With DFT (PBE), we obtain for strontium magnesium hydride (SrMgH₄) [Cmc2₁] (at a pressure of 4 GPa) a lowest optical phonon at the zone centre (negative if imaginary) of 87.05 cm⁻¹ and a mean electronic relative permittivity of 4.316.
Calculations on kesterite Cu2ZnSnSe4 [I-4] (-1.5% uniaxial strain along [001]) with DFT (PBE) yield a volume of 24 Å³/atom. When unstrained Cu2ZnSnSe4 (I-42m) is measured, the volume is 22.93 Å³/atom (diffraction).
With DFT (PBEsol), we obtain for D03 Cu₃Sn a density of states within about 0.2 eV of the Fermi level of 0.207 states/eV per atom and a mean Fermi velocity of 12.66 10⁵ m/s.
With DFT (PBE), we obtain for CuPt [P4/mmm] (remark: doubtful) a density of states within about 0.2 eV of the Fermi level of 0.895 states/eV per atom.
With DFT (PBE), we obtain for hafnium zirconium titanium silicide (HfZrTi₂Si₄) [Pm] (uniaxial strain ε = +3% along [001]) a volume of 16 Å³/atom.
With r2SCAN meta-GGA, we obtain for Ru5Ir [R32] (-2% uniaxial strain along [11-20]) a mean transverse strain of 0.511 %.
Calculations on NbZr3Se8 [Pmm2] with GFN1-xTB (tight binding) (remark: doubtful: it relaxed to a cell whose proportions differ from the given one's by over 8%) yield a density of states within about 0.4 eV of the Fermi level of 0.966 states/eV per atom.
With PW91, we obtain for In2AgCuCl8 [P-4] a theoretical smallest direct gap of 1.119 eV.
With DFT (PBE), we obtain for Fe2OS [C2/m] a volume of 12 Å³/atom.
Calculations on ordered Zr₀.₅Hf₀.₅O₂ [C2] with DFT (PBE) yield a theoretical band gap of 4.6 eV.
With SevenNet-l3i5+D3(BJ) (machine-learned potential), we obtain for tantalum pentoxide (Ta₂O₅) [Pmmn] a volume of 14 Å³/atom. Experiment gives Ta2O5 (Pmmm) a volume of 12.73 Å³/atom (diffraction).
With MACE-MPA-0 (machine-learned potential), we obtain for MoGeSi [I4mm] (remark: without LO-TO splitting) a highest zone-center phonon frequency of 317 cm-1.
Calculations on lithium manganese silicate (Li₂MnSiO₄) [Fmm2] (+1% isotropic strain within the (100) plane) with PBE0 yield a largest spin moment on one atom of 4.503 μB.
Calculations on yttrium scandium tantalum oxide (YScTa₂O₈) [P2] (+0.75% isotropic strain within the (010) plane) with r2SCAN meta-GGA yield a longest distance from O to its first shell of neighbours of 2.345 Å and a strain normal to the (010) plane of -0.724 %.
Calculations on w-boron nitride with DFT (PBEsol) (remark: without LO-TO splitting) yield a highest zone-center phonon frequency of 1119 cm-1. In the lab, BN (hexagonal, P63/mmc) shows a highest zone-centre phonon of 1370 cm⁻¹ (Lorentz oscillator parameters from literature infrared data).
With DFT (PBE), we obtain for titanium niobium nitride (Ti₂Nb₃N₅) [R3̄m] (-1% isotropic strain within the (112̄0) plane) a volume of 10 Å³/atom.
With optB88-vdW, we obtain for calcite-type magnesium carbonate (+2% isotropic strain within the (0001) plane) a lowest optical phonon at the zone centre (negative if imaginary) of 210.9 cm⁻¹.
With DFT-LDA, we obtain for HfTiCN [P3m1] (remark: doubtful: it includes the strain energy of another functional's geometry) a formation energy of -1.4 eV/atom.
Calculations on sodium copper oxide (NaCuO) [P4/mmm] with PBE+U (remark: doubtful) yield a hole mass (harmonic mean over directions) of 0.897 m_e.
With DFT (PBEsol), we obtain for ordered Ge₀.₅Si₀.₅O₂ [Cmmm] (uniaxial ε_[100] = +2%, ε⊥ = 0) a mean distance to the nearest neighbour of 1.824 Å, a shortest distance from Si to its first shell of neighbours of 1.797 Å and a longest distance from Si to its first shell of neighbours of 1.841 Å.
With r2SCAN meta-GGA, we obtain for SiGeAs₂O [P2₁] a formation energy of -0.6 eV/atom.
With DFT (PBEsol), we obtain for hafnium tin oxide (Hf₂SnO₆) [P3̄m1] (at a pressure of 7.5 GPa) a hole mass (harmonic mean over directions) of 0.962 m_e.
Calculations on Pb₆C₅Ge [Pmm2] with r2SCAN meta-GGA yield a density of 9.249 g/cm³, a mean distance to the nearest neighbour of 2.340 Å, a lattice constant a of 3.814 Å, a lattice constant b of 11.75 Å, a lattice constant c of 5.512 Å and a mean distance from the Pb site to its first shell of neighbours of 2.326 Å.
Calculations on intermetallic LuCu₄Al₈ [I4/mmm] (+1% isotropic strain within the (001) plane) with DFT (PBE) yield a density of states within about 0.4 eV of the Fermi level of 0.281 states/eV per atom, an energy relative to the unstrained cell of 1.876 meV/atom and a mean in-plane stress, positive in tension of 2.120 GPa.